Pb3Cd2Se5 (space group R-3m), -1% uniaxial strain along [11-20]; r²SCAN; electron band mass: 0.19 m0
Mg2CdI6 (space group C2/m), at 2 GPa; HSE06+D3; distance from magnesium to the furthest atom in its first coordination sphere: 2.884 Å; ΔV/V0: -10.60 %
Li8TiSnO8 (space group Amm2); MACE-MPA-0 (machine-learned potential); incompressibility: 81 GPa
TiFeAs (space group P-62m); OFR2; enthalpy of formation: -0.67 eV per atom
NbAg3 (space group P4/nmm), ε = -1.5% along [001], all other strain components zero; r²SCAN-L; DOS within ~0.2 eV of EF: 0.449 states/eV per atom
Ca5MgSe6 (space group P-62m); WC (remark: doubtful: it includes the strain energy of another functional's geometry); enthalpy of formation: -1.78 eV per atom
LiPtPd2 (space group P4/mmm); GGA-PBEsol; elastic modulus C13: 147.6 GPa; elastic modulus C33: 232.6 GPa; elastic modulus C44: 97.80 GPa; ν_VRH: 0.326; longitudinal wave velocity of the polycrystalline aggregate: 4.522 km s⁻¹; transverse acoustic velocity vT in polycrystalline form: 2.298 km s⁻¹
Pd2AuSn (space group Pmmm); GGA-PBEsol; volume: 16.5 Å3/atom
C3FN (space group P2_1/m), P = 3 GPa; rev-vdW-DF2; volume: 12.4 Å3/atom
Na2CrO4 (space group R-3), +0.5% isotropic strain within the (0001) plane; PET-OMat-S (machine-learned potential); volume: 16.6 Å3/atom [observed: unstrained Na2CrO4 (Cmcm): volume 13.84 Å³/atom (diffraction)]
ZrMoSn2S8 (space group C2/m); PET-MAD-S 1.6 (machine-learned potential); lowest zone-centre optic mode frequency (negative when imaginary): 40.20 1/cm
sulvanite-type Cu3TaS4; optB88-vdW; hole effective mass (harmonic mean over directions): 0.783 m0
MgCu2HfSe4 (space group I-4); GGA-PBEsol; calculated VBM–CBM gap: 1.39 eV
WMo6 (space group C2/m), -0.8% isotropic strain within the (001) plane; r²SCAN; distance from tungsten to the furthest atom in its first coordination sphere: 2.758 Å; perpendicular strain ε⊥ along the (001) normal: 0.800 %
TaPtS4 (space group P2/m); LDA (VWN); DOS within ~0.2 eV of EF: 0.530 states/eV per atom
1T-PtSe2, under uniaxial strain of -1% in the [11-20] direction; r²SCAN+D3(BJ); average strain perpendicular to the loading direction: 0.597 %
Pt2RhCo4Ni (space group P4/mmm); r²SCAN; enthalpy of formation: -0.08 eV per atom
V2Sn (space group Cmcm); LDA; calculated VBM–CBM gap: 0.00 eV
Ir2Sn2SeS (space group Pc), +1.2% isotropic strain within the (010) plane; GGA-PBEsol; strain energy: 4.662 meV atom⁻¹; mean in-plane stress σ∥ (positive = tensile): 3.166 GPa
TiMo3S2Te6 (space group P3m1), P = 4.5 GPa; r²SCAN+rVV10; a-axis lattice constant: 3.413 Å; c-axis lattice parameter: 26.17 Å; D_calc: 7.333 g/cm3; average distance from each atom to its closest neighbor: 2.614 Å; shortest center-to-vertex distance in the Te coordination polyhedron: 2.686 Å; distance from tellurium to the furthest atom in its first coordination sphere: 2.715 Å
Ba2TiPbO6 (space group P4/mmm), with the lattice vectors of Ba2TiRuO6; HSE06; calculated VBM–CBM gap: 1.79 eV
Sr2Zr3O8 (space group C2/m), P = 8 GPa; RS-DDH; calculated VBM–CBM gap: 6.52 eV
Kr (space group Fm-3m), P = 4 GPa; rVV10; calculated VBM–CBM gap: 7.11 eV [observed: Kr (solid, Fm-3m) at ambient pressure: band gap 11.7 eV (from Wannier series limit, n=2 and 3 lines, optical exciton series)]
TlAlPo2 (space group I4/mcm), +3% biaxial strain in the (001) plane; HSE06; calculated min. direct gap: 0.698 eV; median optical transition energy: 3.650 eV; strain energy: 7.689 meV atom⁻¹; mean in-plane stress σ∥ (positive = tensile): 1.051 GPa
Pr2CuN3 (space group Immm); r²SCAN; DOS within ~0.2 eV of EF: 0.850 states/eV per atom; DOS spin polarization near EF: 88.63 %; largest local magnetic moment (spin contribution): 1.652 Bohr magnetons
AgCu2GaTe4 (space group I-42m); GGA-PBEsol; DOS within ~0.2 eV of EF: 0.585 states/eV per atom
CaY2Au2AgIn3 (space group Amm2); LDA; DOS within ~0.4 eV of EF: 0.474 states/eV per atom
WAlO4 (space group Immm), P = 15 GPa; MS-B86bl (remark: doubtful: the cells may differ in a second way, such as a distortion that only some of them made, so their differences needn't come from the stated change); DOS within ~0.4 eV of EF: 0.477 states/eV per atom
chalcopyrite MgSiP2; MVS; calculated VBM–CBM gap: 1.82 eV [observed: band gap 2.03 eV (chalcopyrite, 298 K, pseudodirect, E perpendicular to c, photoconductivity)]
Pb5Si8C (space group R3m); GGA-PBEsol; calculated VBM–CBM gap: 0.00 eV
AlBiSe (space group Pnma); GW (G₀W₀@HSE06); calculated min. direct gap: 1.651 eV; median optical transition energy: 4.397 eV
ZrReS4, nanosheet; r²SCAN; DOS within ~0.2 eV of EF: 0.226 states/eV per atom